DFT results

r²SCAN gives V13O16 [I-43m] an E_form of -2.48 eV atom⁻¹. a photodiode's simulation (drift-diffusion, with HSE06's gap and carriers and r²SCAN+rVV10's spectrum) predicts that In5As3P2 [C2, #5] has a photodiode 3 dB bandwidth of 35.87 GHz, a bandwidth-efficiency product (BEP) of 35.79 GHz, a photodiode saturation current density of 4488.4 A/cm² and a QE at 850 nm of 100 %. r²SCAN predicts that AlSi2ON3 [P21/m, #11] (temperature: 300, grain: 20) has a κL,c(300 K) from DFT (r2SCAN) + phonon BTE of 80.71 W m⁻¹ K⁻¹. DD-r²SCANH predicts that CaMg2(CO3)3 [Cc, #9] has a theoretical energy gap of 9.69 eV. r²SCAN+D4 predicts that Mo4P3Te2 [R3m, #160] has a monolayer ionization potential of 3.95 eV, a work function difference ΔΦ between the two faces of a free-standing layer of 0.00 eV, a theoretical bandgap difference ΔEg (isolated layer minus bulk crystal) of 0.00 eV, a net magnetic moment per unit area of a freestanding monolayer of 0 μB per nm² and an energy cost of exfoliation per unit area (ΔE_exf) of 21.9 meV/Å^2. r²SCAN+U predicts that CsTlCu2O2 [Imm2, #44] has a bulk modulus B0 of 27 GPa. r²SCAN predicts that CsPt9AgSiSb2 [Amm2, #38] has a total magnetic moment per atom of 0.00 μ_B/atom. strained cells' levels (r²SCAN, without spin-orbit coupling) gives beta-Ga2O3 [C2/m] a deformation potential constant E1 for electrons of 7.4 eV. r²SCAN+rVV10 gives CaSbS2F [Pca21] a shear modulus of elasticity of 14 GPa and a Young's modulus of 37 GPa. HSE gives PbHfO4 [Cmmm, #65] (temperature: 300, grain: 20) a largest eigenvalue of the κl tensor at 300 K (HSE06 + BTE) of 30.60 W m⁻¹ K⁻¹, an orientation-averaged phonon thermal conductivity at 300 K excluding phonon-isotope scattering (BTE with the HSE06 hybrid functional) of 23.07 W m⁻¹ K⁻¹, a 4ph share of the total scattering rate of heat-carrying phonons at 300 K (HSE06 phonon BTE) of 4.5 %, a phonon MFP at 50% of cumulative κL at 300 K from the HSE06 Boltzmann transport equation of 49.0 nm, a κph(300 K) along a from HSE06 Boltzmann transport calculations of 20.46 W m⁻¹ K⁻¹ and a bb component of the lattice thermal conductivity tensor at 300 K (BTE with HSE06 force constants) of 17.84 W m⁻¹ K⁻¹. r²SCAN+U gives KRuO3 [Pm-3m, #221] a bulk modulus B0 of 136 GPa. r²SCAN+rVV10 predicts that GaSi2Se [P-3m1, #164] has a phononic thermal conductivity κph parallel to the crystallographic a axis at 300 K from the BTE at the r2SCAN level of 37.24 W m⁻¹ K⁻¹, a lattice contribution to the thermal conductivity along b at 300 K (Boltzmann transport, r2SCAN meta-GGA) of 37.24 W m⁻¹ K⁻¹, a κL,c(300 K) from DFT (r2SCAN) + phonon BTE of 1.85 W m⁻¹ K⁻¹, a MFP below which phonons contribute 50% of κ_lat at 300 K (r²SCAN, BTE) of 157.5 nm, a Tr(κL)/3 of the isotopically pure material at 300 K (BTE, r2SCAN functional) of 27.63 W m⁻¹ K⁻¹ and a four-phonon (4ph) share of scattering among the phonons responsible for heat transport at 300 K from the Peierls–Boltzmann equation in r2SCAN of 7.8 %. r²SCAN gives Al3BC [P63/mmc, #194] an average volume per atom of 12.5 Å3/atom. r²SCAN predicts that Ta2Mo4C3N3 [Cm] has a shear modulus of elasticity of 221 GPa and a Young's modulus of 550 GPa. linear response in r²SCAN predicts that Ti3NbN4 [P-3m1] has an EPC constant λ of 0.55. r²SCAN+rVV10 gives ScSbSe2S [I4/m, #87] an average volume per atom of 29.0 Å3/atom. r²SCAN+rVV10 gives Cu2CdSnTe3S [Cm, #8] an E_form of -0.29 eV atom⁻¹. r²SCAN predicts that Sr2Fe2O5 [Pbam, #55] has a theoretical energy gap of 2.03 eV. Experimentally, Sr2Fe2O5 (Ima2) has a band gap of 2.0 eV (film, optical transmission edge). r²SCAN+rVV10 with the gap of HSE06, with independent particles predicts that CsGa2Al2Sb3Te2 [P-4m2, #115] has a largest principal refractive index in the long-wavelength limit of 3.01 and a WDD single-effective-oscillator energy Eo of 3.8 eV. r²SCAN predicts that ScTi4C4O [I4/m, #87] has a bulk modulus B0 of 237 GPa. r²SCAN+U+rVV10 predicts that CaTiCl6 [P321] has an E_form of -2.07 eV atom⁻¹. r²SCAN predicts that the (021) face of MgTiB4 [Pmmm, #47] has a surface energy of 2.32 J m⁻². DD-r²SCANH with spin-orbit coupling gives Al2BiP [I-42d, #122] a theoretical energy gap of 1.30 eV. r²SCAN gives BaNb3S6 [P-62m, #189] an E_form of -1.62 eV atom⁻¹. HSE gives Ta2VN5 [Cmcm] a theoretical energy gap of 1.52 eV. r²SCAN gives the (210) face of K2WO3(TeO3) [P213, #198] a surface energy of 0.46 J m⁻². HSE06 with spin-orbit coupling gives α-lead(II) fluoride a minimum direct gap minus fundamental gap from HSE06 with spin-orbit coupling of 0.29 eV and a spin–orbit lowering of the HSE06 gap Eg of 0.37 eV. GGA-PBEsol predicts that RuZn5 [Immm, #71] has a theoretical density of 8.84 g/cm3, an energy relative to the most stable decomposition products of 15 meV/atom and a DOS at EF of 0.32 per eV per atom. r²SCAN predicts that Sc3MgB8 [P6/mmm, #191] has a shear modulus of elasticity of 185 GPa and a Young's modulus of 416 GPa. r²SCAN gives the (101) face of AcHO [Pnma, #62] a surface energy of 0.79 J m⁻². r²SCAN+rVV10 gives gallium antimonide (GaSb) [Pbcm, #57] a shear modulus of elasticity of 19 GPa and a Young's modulus of 48 GPa. As measured, GaSb (phase not stated) has a shear modulus of 34.2 GPa (isotropic average). As measured, GaSb (zincblende, F-43m) has a Young's modulus of 88 GPa (isotropic polycrystal average). r²SCAN gives the (121) face of Sn4Sb [I41/a, #88] a surface energy of 0.27 J m⁻².